Simulation summary

* orthorhombic W3Mn3B4 (tungsten manganese boride) (Amm2), uniaxial ε_[001] = +3%, ε⊥ = 0: MACE-MPA-0 (machine-learned potential) elastic strain energy 10.81 meV per atom, σ (uniaxial, tension positive) 11.16 GPa
* orthorhombic ordered Sn0.5Ge0.5 (Imm2), biaxially strained by +2.4% in the (100) plane, cell otherwise fixed: PET-MAD-S 1.6 (machine-learned potential) elastic strain energy 11.37 meV per atom, average in-plane stress (tensile positive) 2.523 GPa
* rhombohedral ordered YAl0.5In0.5N2 (R3m): GGA-PBE hole conductivity effective mass (directional harmonic mean) 0.622 m_0
* monoclinic intermetallic Ag4PdNiSn2 (Pm): MACE-MPA-0 (machine-learned potential) modulus of rigidity (Hill average) 20.52 GPa, VRH-averaged elastic modulus E 56.87 GPa, isotropic Poisson ratio (VRH) 0.386, longitudinal wave velocity of the polycrystalline aggregate 3.365 km/s, S-wave velocity of the polycrystalline material 1.452 km/s, elastic Debye temperature θD 187.1 K
* orthorhombic CsAgCl2: SCAN (remark: doubtful: it includes the strain energy of another functional's geometry) formation energy from the elements -1.44 eV/atom
* monoclinic ordered Zr1.5Ti1.5CN2 (Cm), under uniaxial strain of +1% in the [010] direction: r²SCAN cell volume per atom 11.2 Å^3/atom
* triclinic copper(II) tungstate (P-1), under uniaxial strain of +0.5% in the [010] direction: GGA-PBE distance from O to its farthest first-shell neighbor 2.040 Å, average strain perpendicular to the loading direction -0.199 %
* rhombohedral intermetallic Sr5Al9 (R-3m), +2% (0001) biaxial strain: PET-OMAD-S (machine-learned potential) elastic strain energy 5.794 meV per atom, average in-plane stress (tensile positive) 1.907 GPa
* tetragonal ordered Zn0.5Hg0.5I2 (P-4m2), +1.2% (001) biaxial strain: PBE+D3(BJ) a-axis lattice constant 4.309 Å, cell parameter along the c axis 12.32 Å, ρ_calc 5.616 g/cc, mean nearest-neighbour distance 2.743 Å, shortest Zn–neighbor distance in the first coordination shell 2.657 Å, distance from Zn to its farthest first-shell neighbor 2.657 Å
* orthorhombic TiVO4 (titanium vanadium oxide) (Pmn21), +1% (001) biaxial strain: PBE+U maximum spin magnetic moment on a single atom 1.041 Bohr magnetons
* cubic titania (Fd-3m): PET-MAD-S 1.6+D3(BJ) (machine-learned potential) cell volume per atom 24.1 Å^3/atom [experiment: TiO2 (P42/mnm): volume 10.41 Å³/atom (diffraction)]
* monoclinic ordered Sc0.5In0.25Ga0.125Al0.125N (Cm): GGA-PBEsol cell volume per atom 11.0 Å^3/atom
* tetragonal ordered CuIn0.5Ga0.5Se2 (I-4): GGA-PBEsol a-axis lattice constant 5.655 Å, cell parameter along the c axis 11.34 Å, ρ_calc 5.746 g/cc, mean nearest-neighbour distance 2.417 Å
* tetragonal titanium orthosilicate (P-421m), in the unit cell of GeSiO4: MACE-MPA-0 (machine-learned potential) modulus of rigidity (Hill average) 160.3 GPa, VRH-averaged elastic modulus E 408.5 GPa, C11 389.9 GPa, C12 237.0 GPa, C13 212.3 GPa, C33 671.4 GPa
* tetragonal ordered Hg0.5Zn0.5SnO2 (P4/nmm): MACE-MPA-0 (machine-learned potential) (remark: doubtful: it includes the strain energy of another functional's geometry) formation energy from the elements -1.05 eV/atom
* orthorhombic intermetallic MnFeCoNi5 (Pmm2), -0.5% (001) biaxial strain: GGA-PBEsol a-axis lattice constant 3.461 Å, unit-cell edge length b 3.513 Å, cell parameter along the c axis 7.012 Å, ρ_calc 9.024 g/cc, mean nearest-neighbour distance 2.447 Å, shortest Mn–neighbor distance in the first coordination shell 2.466 Å
* hexagonal intermetallic RhCo (P-6m2), +0.5% (11-20) biaxial strain: MACE-MPA-0 (machine-learned potential) cell volume per atom 13.0 Å^3/atom
* orthorhombic ordered Si0.5Sn0.5 (Fmmm): GFN1-xTB (tight binding) (remark: doubtful: it relaxed to a cell whose proportions differ from the given one's by over 8%) minimum optical phonon frequency ω_min at the Γ point (imaginary modes negative) -47.94 cm^-1
* cubic Ba2PbSnO6 (barium lead tin oxide) (Fm-3m): SevenNet-l3i5+D3(BJ) (machine-learned potential) (remark: without LO-TO splitting) highest optical phonon frequency at Γ 671 cm^-1
* germanium(IV) selenide, two-dimensional crystal, in the unit cell of GeS2: HSE06 ionization energy 5.02 eV
* orthorhombic ordered Ba0.5Sr0.5RuO3 (Pmma), Pmma ordering, 67% unlike pairs: r²SCAN (remark: doubtful: it includes the strain energy of another functional's geometry) E − E(Imm2 ordering) 61.27 meV per atom
* tetragonal ordered Sn0.5Ge0.5O2 (P-421m): AM05 formation energy from the elements -1.59 eV/atom
* monoclinic ordered Sc0.25Ga0.25Al0.5N (Cm), external pressure of 10 GPa: MS2 hole conductivity effective mass (directional harmonic mean) 2.101 m_0
* rhombohedral TlGeI3 (R3m), under uniaxial strain of -0.8% in the [0001] direction: LDA hole conductivity effective mass (directional harmonic mean) 0.227 m_0